First-principles data

Formula  Space group  Case  experiment  Method  Result
HfLaNaO6Sn  I-4  +0.8% uniaxial strain along [110]  -  r²SCAN  mean transverse strain ε_trans -0.169 %
WO3 (tungsten trioxide)  Pm-3m  +1% biaxial strain in the (001) plane  unstrained WO3 (P21/c): volume = 13.22 Å³/atom (diffraction)  PET-OMAD-S (machine-learned potential)  volume per atom 14.0 A^3/atom
Ag5CuSn2  Pmm2  -1% biaxial strain in the (100) plane  -  PET-OMAD-S (machine-learned potential)  E_strain 1.065 meV/atom; mean biaxial stress (tension positive) -1.101 GPa
Al2Ru3Ti  P-3m1  -  -  PET-OMat-S (machine-learned potential)  shear modulus (VRH average) 91.20 GPa; Young's modulus (Voigt–Reuss–Hill average) 237.3 GPa; C11 321.2 GPa; C12 137.3 GPa; C13 135.4 GPa; C33 328.4 GPa
CoNiO2  R-3m  -  -  PBEsol  volume per atom 9.3 A^3/atom
tetragonal PbTiO3  P4mm  +1% biaxial strain in the (110) plane  unstrained PbTiO3 (P4mm): static permittivity = 200 (ceramic, approximate)  PBEsol  low-frequency dielectric constant 70.7
FeNi2Pt  Pmm2  +1.5% uniaxial strain along [100]  -  PBEsol  total magnetic moment per atom 1.18 μ_B/atom
Al2B3N4P  Cm  -  -  GLLB-SC  harmonic average of the effective mass of holes over crystal directions 0.416 m0
STeW  P-3m1  -2.25% biaxial strain in the (0001) plane  -  PBE+D3(BJ)  unit-cell edge length a 3.246 angstrom; unit cell dimension c 13.10 angstrom; density 9.544 g/cm³; mean nearest-neighbor separation 2.509 angstrom; d_min(W–first shell) 2.410 angstrom; longest W bond length in the first coordination shell 2.708 angstrom
As2CaMn2  P-3m1  -1% biaxial strain in the (0001) plane  -  PBE  volume per atom 20.6 A^3/atom
TiWCP  P-6m2  +1% uniaxial strain along [0001]  -  optB86b-vdW  density of electronic states g(E) within roughly 0.2 eV on either side of the Fermi level 0.405 states/eV per atom; E_strain 0.963 meV/atom; uniaxial tensile stress (negative in compression) 2.503 GPa
YInAl2N4  R3m  -  -  LAK  harmonic average of the effective mass of holes over crystal directions 0.715 m0